Calculated properties

crystal; space group; case; functional; volume per atom [Å3/atom]; measured
LaAlO3; Imma; +3.6% biaxial strain in the (001) plane; DFT-PBE; 12; unstrained LaAlO3 (Pm-3m): volume = 11.08 Å³/atom (diffraction)